Computed values

We ran DFT-PBE on AuLiTe4 [P2/c] and found that its volume is 29.9 Å³ per atom.

We ran PET-OMat-S (machine-learned potential) on Mn6GaBi [P-6m2] (+1.6% uniaxial strain along [0001]) and found that its volume is 13.8 Å³ per atom.

When S₂Se₂TeZn₅ [R3m] is calculated with PET-OMat-S+D3(BJ) (machine-learned potential), the volume is 22.4 Å³ per atom.

We ran DFT-PBE on CaMgP₄V₂ [P4/mmm] and found that its volume is 17.3 Å³ per atom.

When S₄WZr [Pc] is calculated with GFN1-xTB (tight binding), the volume is 19.3 Å³ per atom.

When MgO₂Zn [Pmc2₁] (-1.6% uniaxial strain along [100]) is calculated with rigid-ion Morse (force field), the volume is 11.8 Å³ per atom.

When Si₄TaTi₃ [Pmmm] is calculated with DFT (LDA), the volume is 14.2 Å³ per atom.

When double perovskite La₂MgO₆Ti is calculated with DFT-PBE, the volume is 12.5 Å³ per atom. Experimentally, La2MgO6Ti (P21/c) has a volume of 12.10 Å³/atom (diffraction).

We ran PET-OMAD-S+D3(BJ) (machine-learned potential) on YSc4InN6 [Cm] (-3% uniaxial strain along [010]) and found that its volume is 11.4 Å³ per atom.

We ran DFT-PBEsol on Bi₃Ga₂In [P-3m1] and found that its volume is 26.2 Å³ per atom.

When Al₂Ga₃P₅ [I-4m2] is calculated with DFT-PBE, the volume is 20.9 Å³ per atom.

We ran DFT-PBEsol on AlO₃Sc [I4/mcm] and found that its volume is 9.4 Å³ per atom. In the lab, AlO3Sc (Pnma) shows a volume of 9.30 Å³/atom (293 K, diffraction).

We ran DFT-PBEsol on Cd₅S₅SeZn [P2] and found that its volume is 24.3 Å³ per atom.

When Ge₅Si₄Sn [R3m] (-1% biaxial strain in the (10-10) plane) is calculated with PET-OMat-S (machine-learned potential), the volume is 23.0 Å³ per atom.

When Mo6SbS8 [R-3] is calculated with DFT (LDA), the volume is 17.5 Å³ per atom.

When YSc3AlInN6 [Pmm2] (+1.6% uniaxial strain along [100]) is calculated with MACE-MPA-0 (machine-learned potential), the volume is 11.9 Å³ per atom.